Calculations on the orthorhombic TiSi (010) surface (Cmmm) (slab thickness = 10.5 Å) with WC yield a DOS within ~0.2 eV of E_F of 0.744 states/eV per atom.
With PBEsol, we obtain for the (11-20) surface of MgZnSe2 (P3m1) (4.1 Å film) an electron affinity (EA) of 3.3 eV.
With PBE, we obtain for the monoclinic ScBN₂ (110) surface (C2/m) (slab thickness = 7.8 Å) a calculated lowest direct band-gap energy E_dir of 1.871 eV.
With PBEsol, we obtain for the Ruddlesden–Popper TiLaKO₄ (100) surface (slab thickness = 9.5 Å) an IP of 4.5 eV.
Calculations on the orthorhombic Bi₂Ca₂Sr₂O (100) surface (Imm2) (slab thickness = 9.6 Å) with PBEsol yield an electron affinity (EA) of 2.7 eV.
With PBEsol, we obtain for L12 PtPd₃ a density of 14.61 g cm⁻³, an average nearest-neighbor distance ⟨d_NN⟩ of 2.744 angstrom, an a of 3.881 angstrom, a mean bond length at the Pd site for 12-fold coordination of 2.744 angstrom and a mean bond length at the Pt site for 12-fold coordination of 2.744 angstrom.
Calculations on a thin (0001)-oriented layer of Ru (thickness ≈ 9 Å) with PBE yield a DOS within ~0.2 eV of E_F of 1.269 states/eV per atom.
Calculations on a sheet of WVSe4 with PBEsol (remark: doubtful) yield a DOS within ~0.4 eV of E_F of 0.488 states/eV per atom and a spin polarization P close to the Fermi level of -15.08 %.
Calculations on F substituting for O (next to 2 Li and 1 Ta) in LiTaO3 (Cmcm) (16.7% F) with PBE (remark: doubtful) yield a total spin moment per cell of 0.214 μB and a maximum local spin moment of 0.081 μB.
Calculations on the rhombohedral Ca₂N (112̄0) surface (R3̄m) (slab thickness = 9.0 Å) with PBE yield an average nearest-neighbor distance ⟨d_NN⟩ of 2.288 angstrom, a film thickness t from the outermost nuclear positions of 7.143 angstrom and a minimum interatomic distance of 2.203 angstrom.
Calculations on tetragonal TiNbSrBaO₆ (P4/nmm) with PBE yield a DOS within ~0.4 eV of E_F of 0.196 states/eV per atom.
Calculations on cubic Si₃C₅ (P4̄3m) with LDA yield a shear modulus (VRH average) of 227.2 GPa, a VRH-averaged elastic modulus E of 526.1 GPa, an alloy formation energy referenced to the Fd3̄m phases of silicon and carbon of 142.2 meV/atom, a Poisson's ratio from the Hill-averaged bulk and shear moduli of 0.158, a Vickers hardness H_V from an empirical formula of 34.30 GPa and a v_L (polycrystal) of 13.01 km s⁻¹.
Calculations on rhombohedral Ga₃ScO₆ (R3) with SCAN (remark: doubtful: it includes the strain energy of another functional's geometry) yield a Sc₂O₃–Ga₂O₃ mixing energy (R3̄ endmembers as reference) of 34.04 meV/atom.
Calculations on the (100) surface of RbTlO (P4/nmm) (5.1 Å film) with HSE06@PBE yield an electron affinity (EA) of 2.3 eV.
With PBEsol, we obtain for monoclinic Cd₆Te₃S₂Se (Cm) an atomic volume of 30 Å3/atom.
Calculations on orthorhombic NiPtV (Imm2) with LDA (remark: doubtful: it includes the strain energy of another functional's geometry) yield a ΔH_f of -0.4 eV/atom.
With LDA, we obtain for the orthorhombic CuNbZrLi (010) surface (Pmm2) (slab thickness = 10.9 Å) a vacuum work function of 3.7 eV.
Calculations on a neutral S vacancy in Hg2SO4 (P2/c) (28-atom cell, from the pure elements) with SevenNet-0+D3(BJ) (machine-learned potential) yield an E_form of 7.8 eV.
Calculations on the (010) surface of GeSiO4 (Cmmm) (15.3 Å film) with SevenNet-0 (machine-learned potential) yield an E_surf of 1.0 J/m^2.
Calculations on the (001) surface of rock-salt YSb (Fm-3m) (15.3 Å film) with r²SCAN+rVV10 yield a DOS within ~0.2 eV of E_F of 0.090 states/eV per atom.
Calculations on InI (Cmcm) with PBEsol yield an a of 4.744 angstrom, a lattice parameter b of 12.46 angstrom, a unit cell dimension c of 4.690 angstrom, a density of 5.791 g cm⁻³, an average nearest-neighbor distance ⟨d_NN⟩ of 3.206 angstrom and a minimum interatomic distance of 3.206 angstrom. In experiments on it, a = 4.75, b = 12.76, c = 4.91 Å (diffraction, on the paper's own axes) and the density is 5.31 g/cm³ (orthorhombic, 298 K).
With PBE+D3(BJ), we obtain for a two-dimensional (2D) nanosheet of monoclinic ordered WSe₁.₅S₀.₅ (Cm) (2L) an average nearest-neighbor distance ⟨d_NN⟩ of 2.473 angstrom, a height difference Δz between the highest and lowest atoms of 9.774 angstrom and a mean interlayer d-spacing of 6.351 angstrom.
With PBE, we obtain for the point defect F_O (next to 2 W) in orthorhombic WO₃ (Cmcm) (x_F = 4.17%) an a of 5.407 angstrom, a lattice parameter b of 5.415 angstrom, a unit cell dimension c of 7.740 angstrom, an average nearest-neighbor distance at the 2-coordinate dopant site of 2.082 angstrom and a volume change per atom of -1.489 %.
Calculations on the (100) surface of PdNiSi2 (Pmn21) (3.4 Å film) with PET-OMat-S (machine-learned potential) yield an E_surf of 1.2 J/m^2.